First-principles data

MgZnO2 (R3m) / DFT-r2SCAN / volume 11.8 A^3/atom
fluorite-type NbH2 (Fm-3m) / DFT-r2SCAN / volume 7.8 A^3/atom [expt.: volume = 7.92 Å³/atom (diffraction)]
CaRu2P2 (I4/mmm) / DFT-PBEsol / volume 15.7 A^3/atom
AlB2-type HfB2, 2.5 GPa / DFT-r2SCAN / volume 9.8 A^3/atom [expt.: HfB2 (P6/mmm) at ambient pressure: volume = 9.90 Å³/atom (diffraction)]
trigonal NiCuAl (P3m1) / DFT-PBE / volume 12.5 A^3/atom
tetragonal Na2HgSe2 (I4/mmm) / DFT-r2SCAN / volume 29.4 A^3/atom
B2 CoAl, uniaxial strain ∥ [001]: -1% / DFT-r2SCAN / volume 11.2 A^3/atom
α-Sn (Fd-3m), -2.4% uniaxial strain along [110] / DFT-PBEsol / volume 34.4 A^3/atom [expt.: unstrained Sn (Fd-3m): volume = 34.19 Å³/atom (diffraction)]
cubic SnPb3Se4 (Pm-3m) / DFT-PBEsol / volume 27.9 A^3/atom
hexagonal NbAl2 (P6/mmm) / DFT-r2SCAN / volume 16.2 A^3/atom
tetragonal HgCdTe2 (P-4m2) / LAK / volume 37.8 A^3/atom
tetragonal SnSi5 (I-4m2), -3% (001) biaxial strain / DFT (LDA) / volume 21.1 A^3/atom
δ-WC / DFT (LDA) / volume 10.1 A^3/atom [expt.: volume = 10.38 Å³/atom (diffraction)]
cubic CsI (Fm-3m) / LAK / volume 58.4 A^3/atom [expt.: CsI (Pm-3m): volume = 47.62 Å³/atom (diffraction)]
NiAs-type NiTe / DFT-r2SCAN / volume 18.3 A^3/atom [expt.: volume = 18.15 Å³/atom (diffraction)]
orthorhombic Li5Mg3 (Cmmm) / DFT-PBE / volume 20.2 A^3/atom
AlSb, uniaxial strain ∥ [110]: -1.5% / rSCAN / volume 29.3 A^3/atom [expt.: unstrained AlSb (F-43m): volume = 28.86 Å³/atom (diffraction)]
trigonal Zr2VCN2 (P3m1) / PET-MAD-S 1.6 (machine-learned potential) / volume 11.2 A^3/atom
wurtzite AlN (P63mc), +2.4% biaxial strain in the (0001) plane / r²SCAN+D4 / volume 10.6 A^3/atom [expt.: unstrained AlN (P63mc): volume = 10.43 Å³/atom (diffraction)]
tetragonal Ti2Mo2CN (I-4m2) / MACE-MPA-0 (machine-learned potential) / volume 13.1 A^3/atom
BeZnSe2 (R3m) / DFT-PBEsol / volume 19.6 A^3/atom
tetragonal BeH2 (P4_2/mnm) / DFT-PBEsol / volume 5.6 A^3/atom [expt.: BeH2 (Ibam): volume = 8.09 Å³/atom (diffraction)]
Ru2CuAl (Pmm2) / DFT-PBE / volume 13.6 A^3/atom
AlB2-type LuB2 (P6/mmm) / PBE+SOC / volume 11.2 A^3/atom [expt.: volume = 11.26 Å³/atom (diffraction)]